DFT results

With LDA, we obtain for ordered Sn2.5Ge0.5C2 (Cm) a N(E) within ~0.4 eV of E_F of 0.173 states/eV per atom.
With LDA, we obtain for Ge2SiN4 (I-42d) a calculated largest spacing between adjacent energy levels near the Fermi level of 2.383 eV and a calculated HOMO-LUMO energy gap ΔE_HL of 2.383 eV.
Calculations on Bi2Sb2SeS3Te2 (Pm) with PBE+D3(BJ) (remark: doubtful) yield a hole effective mass (harmonic mean over directions) of 0.240 m_e.
With PBE, we obtain for the (110) Zr5CN4 surface (I4/mmm) (t_film = 6.9 Å) a work function of 2.53 eV.
With PBE, we obtain for zinc-blende Si0.5Ge0.5 a mean atomic volume of 21.9 A^3/atom.
With PBE, we obtain for the (11-20) SrKCO3F surface (P-6m2) (t_film = 13.1 Å) a conduction band minimum below the vacuum level of 1.78 eV.
Calculations on O3-CrKS2 with PBEsol yield a largest single-site spin moment (m_max) of 2.727 μB. Experiment gives it an ordered moment of 3.04 μB (for Cr, by neutron scattering).
With r²SCAN+D3(BJ), we obtain for PtPBr (P3m1) a length of lattice vector a of 3.490 Å and a c of 6.209 Å.
Calculations on hafnium tantalum niobium carbide (HfTaNbC3) (I4mm) with PBEsol yield an incompressibility of 304 GPa.
Calculations on CaAg (P4/mmm) with PW91 yield a N(E) within ~0.4 eV of E_F of 0.685 states/eV per atom.
Calculations on the Al(Sn) defect in SnSi2C3 (P3m1) (1 out of 4) with PBE yield an energy of substitution of -1.87 eV.
With PBEsol, we obtain for the (010) surface of TiIrO4 (P21/c) (7.3 Å film) a mean nearest-neighbour distance of 1.903 Å, a film thickness measured between the outermost atomic centers of 6.504 Å and a separation of the closest pair of atoms of 1.806 Å.
Calculations on Pb2AlTaO6 (P4/mmm) with PBE yield a calculated largest spacing between adjacent energy levels near the Fermi level of 1.560 eV and a calculated HOMO-LUMO energy gap ΔE_HL of 1.560 eV.
Calculations on YLa3Ge2I4 (Pm) with PBEsol0 yield a calculated band-gap energy of 1.28 eV.
Calculations on the (11-20) surface of InGaAlAs3 (P3m1) (8.3 Å film) with HSE06 yield an ionization potential (IP) of 5.52 eV.
With r²SCAN, we obtain for ThCr2Si2-type Pd2BaAs2 (I4/mmm) a length of lattice vector a of 4.493 Å and a c of 10.59 Å. As measured, it has a = 4.486, c = 10.315 Å (high-temperature form, ThCr2Si2 type).
Calculations on TiHf2SiO8 (I-4m2) with LDA yield an ω_max(Γ) of the simulation cell of 983.2 cm-1 and a mixing enthalpy with respect to I41/amd HfSiO4 and I41/amd HfTiO4 of 10.02 meV atom⁻¹.
Calculations on Zr4HfC2N3 (Cm) with rev-vdW-DF2 yield a N(E) within ~0.4 eV of E_F of 0.255 states/eV per atom.
Calculations on the (010) NbTaAsP surface (Imm2) (t_film = 5.1 Å) with vdW-DF-cx yield a work function of 4.58 eV.
With PBEsol, we obtain for Au5Ag intermetallic (C2/m) a ΔE_f of -0.03 eV atom⁻¹.
With r²SCAN, we obtain for Si2GeC (P-4m2) a N(E) within ~0.4 eV of E_F of 0.160 states/eV per atom.
Calculations on chromium manganese telluride (CrMn3Te4) (P-3m1) with PBEsol (remark: not the ground state) yield a calculated band-gap energy of 0.00 eV.
Calculations on the (11-20) ZnGeN2 surface (R3m) (t_film = 8.0 Å) with PBEsol yield an ionization potential (IP) of 5.49 eV.
Calculations on a neutral Li interstitial in BaPbTi2O6 (I4mm) (30-atom cell) with PBE (remark: doubtful) yield a net μ_spin per cell of 0.246 μB and a largest single-site spin moment (m_max) of 0.137 μB.